In the lab, ZnTeO3 (Pbca) shows a volume of 14.46 Å³/atom (diffraction). With r2SCAN+rVV10, we obtain for ZnTeO3 (R-3) a volume of 14.6 Å^3/atom.

With r2SCAN+U+rVV10, we obtain for FeScSb2O6 (Pc, #7) a volume of 13.9 Å^3/atom.

Calculations on FePd6Au (I41/amd, #141) with r2SCAN meta-GGA yield a volume of 15.0 Å^3/atom.

With r2SCAN meta-GGA, we obtain for CuPt2ScO6 (P-1, #2) a volume of 11.3 Å^3/atom.

Calculations on YFeScCrN4 (Cmc21, #36) with r2SCAN meta-GGA yield a volume of 11.2 Å^3/atom.

When Cs2O (R-3m) is measured, the volume is 33.10 Å³/atom (diffraction). Calculations on Cs2O (Fm-3m) with r2SCAN meta-GGA yield a volume of 30.9 Å^3/atom.

With r2SCAN+rVV10, we obtain for Zr2OSe3 (P21/m, #11) a volume of 21.6 Å^3/atom.

Calculations on Ge2TaO6 (Pc, #7) with r2SCAN meta-GGA yield a volume of 14.4 Å^3/atom.

With r2SCAN+rVV10, we obtain for AlTiS3 (P63/mmc, #194) a volume of 19.4 Å^3/atom.

With r2SCAN+rVV10, we obtain for Ba2Zr3S8 (C2/m, #12) a volume of 27.4 Å^3/atom.

Calculations on Fe2Ga2Te5 (C2, #5) with r2SCAN+rVV10 yield a volume of 28.4 Å^3/atom.

With r2SCAN meta-GGA, we obtain for Mo9Mn3C4 (P63/mmc, #194) a volume of 13.2 Å^3/atom.

Calculations on Fe5Si2S (P4/mmm, #123) with r2SCAN meta-GGA yield a volume of 11.7 Å^3/atom.

Calculations on PaMn2GaSn (I4mm) with r2SCAN meta-GGA yield a volume of 20.1 Å^3/atom.

Calculations on Hg6SiPo4S4 (F-43m, #216) with r2SCAN+rVV10 yield a volume of 30.6 Å^3/atom.

Calculations on Li(CF4)3(PF6) (P-1, #2) with r2SCAN+rVV10 yield a volume of 14.1 Å^3/atom.

Calculations on Mg3W5Ag2 (P4/nmm, #129) with r2SCAN meta-GGA yield a volume of 17.3 Å^3/atom.

With r2SCAN meta-GGA, we obtain for NaPb3PmO5 (Pmma, #51) a volume of 21.3 Å^3/atom.

With r2SCAN+U+rVV10, we obtain for CoThCl6 (P-31c, #163) a volume of 27.5 Å^3/atom.

Experimentally, K2Fe2O(BO3)2 (P321) has a volume of 14.46 Å³/atom (93 K, diffraction). Calculations on K2Fe2O(BO3)2 (P321) with r2SCAN+U+rVV10 yield a volume of 14.4 Å^3/atom.

Calculations on Ti4CrAl3 (P4/mmm, #123) with r2SCAN meta-GGA yield a volume of 16.2 Å^3/atom.

Measurements on CuTe (Pmmn) find a volume of 21.37 Å³/atom (diffraction). With r2SCAN+rVV10, we obtain for cupric telluride (CuTe) (C2/m, #12) (without spin polarization) a volume of 22.9 Å^3/atom.

With r2SCAN meta-GGA, we obtain for Sr3RhO5 (Immm, #71) a volume of 14.6 Å^3/atom.

Calculations on NiTi6N7 (C2/m, #12) with r2SCAN meta-GGA yield a volume of 9.4 Å^3/atom.